DFT results

## Ti2Si5C7 [No. 160]
r2SCAN+SOC results
computed min. direct gap: 1.420 eV

## Cd7S6Se [R3m]
DFT (PBEsol) results
electron effective mass m*: 0.10 m_0

## α-cristobalite germania, (100) biaxial strain, ε = -1.5%
rev-vdW-DF2 results
volume: 14.3 Å^3/atom
expt.: unstrained GeO2 (P42/mnm): volume = 9.21 Å³/atom (diffraction)

## Sr2RuInO6 [No. 225], fixed Sr2RuAlO6 cell
WC results
net spin moment: 0.29 Bohr magnetons per atom

## CdPbPAs [No. 160]
DFT (PBEsol) results
formation enthalpy: 0.11 eV atom⁻¹

## RbHgInF6 [No. 149], fixed RbHgScF6 cell
r2SCAN meta-GGA results
mean nearest-neighbour (NN) spacing: 2.186 Å
average distance from the In site to its 6 nearest neighbors: 2.083 Å

## Ga4AsBi3 [No. 121]
HSE06 hybrid DFT results
DOS near E_F (about ±0.2 eV): 0.013 states/eV per atom

## HfZrSi [No. 129], fixed HfTiSi cell
HISS results
computed band-gap energy: 0.00 eV

## Ca3Ta2O8 [No. 166]
MACE-MPA-0 (machine-learned potential) results
volume: 15.1 Å^3/atom

## LaCuSb [P63/mmc]
MACE-MPA-0 (machine-learned potential) results
lowest zone-center optical phonon frequency (negative if imaginary): 42.11 cm-1

## LaNbO4 (lanthanum niobate) [No. 88], (001) biaxial strain, ε = +1.6%
TM results
strain energy: 4.927 meV/atom
⟨σ_∥⟩ (tension positive): 3.742 GPa

## BeMgSn2Sb4 [I-42m]
HSE06 hybrid DFT results
remark: doubtful: the gap is so narrow that the bands may be inverted
hole effective mass (harmonic mean over directions): 0.111 m_0